{"formula": "stannite Cu2CdSiTe4", "sg": "I-42m", "case": "+3% biaxial strain in the (110) plane, other dimensions held", "xc": "SevenNet-l3i5+D3(BJ) (machine-learned potential)", "E(ε) − E(0) [meV atom⁻¹]": 17.88, "mean in-plane stress σ_∥ (positive = tensile) [GPa]": 3.232}
{"formula": "Al₄NSb₃", "sg": "I4̄2m", "case": "uniaxial strain ∥ [110]: +4.5%", "xc": "DFT (PBEsol)", "remark": "without LO-TO splitting", "highest optical phonon frequency at Γ [cm^-1]": 553}
{"formula": "AlZrTa", "sg": "Cmme", "xc": "WC", "density of states within about 0.2 eV of the Fermi energy [states/eV per atom]": 1.043}
{"formula": "BeCdSSe", "sg": "Pmc2₁", "xc": "DD-RSH-CAM", "computed lowest direct bandgap [eV]": 3.435}
{"formula": "AuAl3P4", "sg": "P3m1", "xc": "hybrid DFT (HSE06)", "density of states within about 0.2 eV of the Fermi energy [states/eV per atom]": 0.210, "Hill shear modulus [GPa]": 32.31, "VRH-averaged elastic modulus E [GPa]": 86.56, "C11 [GPa]": 141.1, "C12 [GPa]": 63.68, "C13 [GPa]": 57.73}
{"formula": "ordered NbAs₀.₁₂₅P₀.₈₇₅", "sg": "Cmm2", "case": "at 3 GPa", "xc": "DFT (r2SCAN)", "density of states within about 0.4 eV of the Fermi energy [states/eV per atom]": 0.220}
{"formula": "Mg₂W₃O₈", "sg": "P6₃mc", "xc": "hybrid DFT (HSE06)", "remark": "doubtful: the cells may differ in a second way, such as a distortion that only some of them made, so their differences needn't come from the stated change", "formation enthalpy [eV atom⁻¹]": -2.21}
{"formula": "Ti₂RhPtPb₂", "sg": "P6̄m2", "case": "at the lattice parameters of Ti₂RhPtAl₂", "xc": "PET-OMat-S (machine-learned potential)", "remark": "without LO-TO splitting", "highest optical phonon frequency at Γ [cm^-1]": 316}
{"formula": "ordered Mg₀.₅Cd₀.₂₅Zn₀.₂₅Te₀.₇₅Se₀.₂₅", "sg": "Pmm2", "xc": "DFT (r2SCAN)", "hole effective mass (harmonic mean over directions) [m_0]": 0.593, "maximum phonon frequency at Γ (simulation cell) [cm^-1]": 280.6, "alloy formation enthalpy from the Pmm2 parent compounds Mg₂CdZnTe₄ and Mg₂CdZnSe₄ [meV atom⁻¹]": 17.68}
{"formula": "Sb₂CrO₂Se₃", "sg": "I4/mmm", "xc": "DFT (LDA)", "net magnetic moment μ [μB/atom]": 0.35}
{"formula": "Hg₂Mg₄SeTe₅", "sg": "P3m1", "case": "uniaxial strain ∥ [112̄0]: -0.8%", "xc": "DFT (r2SCAN)", "E(ε) − E(0) [meV atom⁻¹]": 0.246, "stress along the uniaxial loading direction (positive for tension) [GPa]": -0.294}
{"formula": "CaAl2B2O7", "sg": "R32", "xc": "DFT (r2SCAN)", "formation enthalpy [eV atom⁻¹]": -3.06}
{"formula": "AuPd₃", "sg": "Pmm2", "xc": "DFT (LDA)", "density of states within about 0.2 eV of the Fermi energy [states/eV per atom]": 1.682, "avg. Fermi velocity v_F [10⁵ m/s]": 2.182}
{"formula": "TiNbVN3", "sg": "Cm", "xc": "PBEsol+DMFT", "computed band gap [eV]": 0.00}
{"formula": "SrMg₂Hf₂O₇", "sg": "I4/mmm", "xc": "r2SCAN+D3(BJ)", "direction-averaged optical dielectric constant": 3.797, "directionally averaged long-wavelength refractive index": 1.949, "signed birefringence (n_ε − n_ω)": -0.041}
{"formula": "YCoSi", "sg": "P4/nmm", "xc": "r2SCAN+rVV10", "computed band gap [eV]": 0.00}
{"formula": "BaPdCuSi", "sg": "R3m", "xc": "DFT (PBEsol)", "electron-phonon resistivity at 300 K [micro-ohm cm]": 21.3}
{"formula": "Ga2AlN2P", "sg": "Imm2", "case": "+1% biaxial strain in the (100) plane", "xc": "DFT (r2SCAN)", "atomic volume [Å^3/atom]": 14.0}
{"formula": "Zr₆C₂B", "sg": "P3̄1m", "case": "at the lattice parameters of Zr₆C₂N", "xc": "LDA (VWN)", "density of states within about 0.2 eV of the Fermi energy [states/eV per atom]": 0.826}
{"formula": "CaAl₂C₂", "sg": "P3̄m1", "xc": "DFT (PBEsol)", "hole effective mass (harmonic mean over directions) [m_0]": 0.468, "Hill shear modulus [GPa]": 112.2, "VRH-averaged elastic modulus E [GPa]": 261.7, "C11 [GPa]": 305.3, "C12 [GPa]": 64.93}
{"formula": "ordered Ge₀.₅Si₀.₅S₂", "sg": "I4̄", "xc": "PET-OMat-S (machine-learned potential)", "atomic volume [Å^3/atom]": 24.4}
{"formula": "Ag₂CdGeS₂Se₂", "sg": "Fmm2", "xc": "DFT (PBEsol)", "atomic volume [Å^3/atom]": 23.9}
{"formula": "Ca4As2ClBr", "sg": "P2/m", "xc": "DFT (PBEsol)", "atomic volume [Å^3/atom]": 26.6}
{"formula": "FeB2", "sg": "P6/mmm", "xc": "DFT (LDA)", "net magnetic moment μ [μB/atom]": 0.00}
{"formula": "Mg₆SSe₅", "sg": "C2/m", "xc": "HLE17", "remark": "doubtful", "hole effective mass (harmonic mean over directions) [m_0]": 0.485}
{"formula": "Pb3ZnS2Te2", "sg": "R3m", "xc": "hybrid DFT (HSE06)", "atomic volume [Å^3/atom]": 36.1}
{"formula": "KHI2", "sg": "I4/mcm", "case": "+1.5% biaxial strain in the (001) plane", "xc": "hybrid DFT (HSE06)", "remark": "without LO-TO splitting", "highest optical phonon frequency at Γ [cm^-1]": 674}
{"formula": "alpha-PbO2-type GeO₂", "sg": "Pbcn", "case": "[001]–[010] shear strain: +3.6%", "xc": "DFT (PBEsol)", "remark": "without LO-TO splitting", "highest optical phonon frequency at Γ [cm^-1]": 788, "observed": "unstrained GeO2 (rutile-type, P42/mnm): highest zone-centre phonon 873 cm⁻¹ (300 K, micro-Raman spectroscopy)"}
{"formula": "Mg3Ir2ZnSi2", "sg": "P3m1", "xc": "MS-PBEl", "formation enthalpy [eV atom⁻¹]": -0.50}
{"formula": "ordered Ba₀.₅Sr₀.₅SO₄", "sg": "R3̄", "xc": "hybrid DFT (HSE06)", "bulk modulus B [GPa]": 44}
{"formula": "RbZnAs", "sg": "P4/nmm", "xc": "DFT (PBEsol)", "C44 [GPa]": 12.09, "ν_H": 0.224, "speed of sound (longitudinal, polycrystalline) [km s⁻¹]": 3.064, "v_t (polycrystal) [km s⁻¹]": 1.827, "Debye temperature derived from elastic moduli [K]": 204.8}
{"formula": "Ba2IrZnO6", "sg": "Fm-3m", "case": "-1% biaxial strain in the (001) plane", "xc": "DFT (r2SCAN)", "remark": "not the ground state", "largest single-site spin moment (m_max) [μB]": 1.308, "E(ε) − E(0) [meV atom⁻¹]": 1.571, "mean in-plane stress σ_∥ (positive = tensile) [GPa]": -1.958}